## WBTe<sub>3</sub> (space group P-3m1)
HSE06 hybrid DFT results
calculated minimum direct band gap: 1.37 eV
calculated energy gap including spin-orbit interaction: 1.03 eV

## CuInSiS<sub>4</sub> (space group I-4)
HSE06 hybrid DFT results
calculated minimum direct band gap: 2.37 eV
calculated energy gap including spin-orbit interaction: 2.23 eV

## Cs4In5TaSe12 (space group I-42m)
HSE06 hybrid DFT results
calculated minimum direct band gap: 2.17 eV
calculated energy gap including spin-orbit interaction: 2.06 eV
crystallographic density D<sub>x</sub>: 4.48 g/cc
formation energy with respect to competing phases: 32 meV per atom

## MnFeSi2N4 (space group Pc)
HSE06 hybrid DFT results
calculated minimum direct band gap: 3.48 eV

## AgZnF4 (space group Pc)
r2SCAN meta-GGA results
calculated minimum direct band gap: 0.91 eV

## Sr3P2H4 (space group P21/m)
r2SCAN meta-GGA results
calculated minimum direct band gap: 1.52 eV
calculated energy gap including spin-orbit interaction: 1.42 eV

## Na<sub>2</sub>GeSe<sub>3</sub> (space group Cmc2<sub>1</sub>)
HSE06 hybrid DFT results
calculated minimum direct band gap: 2.64 eV
calculated energy gap including spin-orbit interaction: 2.60 eV
experiment: Na2GeSe3 (P21/c): band gap = 2.6 eV (absorption edge in optical transmission)

## KBa<sub>7</sub>Bi<sub>3</sub>Se<sub>3</sub> (space group R3)
HSE06 hybrid DFT results
calculated minimum direct band gap: 1.49 eV
calculated energy gap including spin-orbit interaction: 1.06 eV

## ordered In<sub>0.5</sub>Al<sub>0.5</sub>N (space group I-42d)
HSE06 hybrid DFT results
calculated minimum direct band gap: 2.57 eV
calculated energy gap including spin-orbit interaction: 2.57 eV
experiment: In0.5Al0.5N (alloy, wurtzite, P63mc): optical gap = 2.56 eV (film, sputtered on sapphire, degenerate n-type 10^20-10^21 cm-3, Burstein-Moss shifted)

## stannite Cu<sub>2</sub>ZnGeTe<sub>4</sub>
HSE06 hybrid DFT results
calculated minimum direct band gap: 0.52 eV
calculated energy gap including spin-orbit interaction: 0.17 eV

## orthorhombic zinc germanium nitride (space group Pna2<sub>1</sub>)
HSE06 hybrid DFT results
calculated minimum direct band gap: 3.25 eV
experiment: band gap = 3.4 eV (photoluminescence)

## BeSe (beryllium selenide) (space group P4<sub>2</sub>/mnm)
HSE06 hybrid DFT results
calculated minimum direct band gap: 4.29 eV
calculated energy gap including spin-orbit interaction: 3.59 eV
crystallographic density D<sub>x</sub>: 4.08 g/cc
formation energy with respect to competing phases: 61 meV per atom
experiment: BeSe (F-43m): band gap = 4.2 eV; BeSe (sphalerite, F-43m): density = 4.315 g/cm³; BeSe (zincblende, F-43m): smallest direct gap = 5.5 eV (direct gap at zone centre)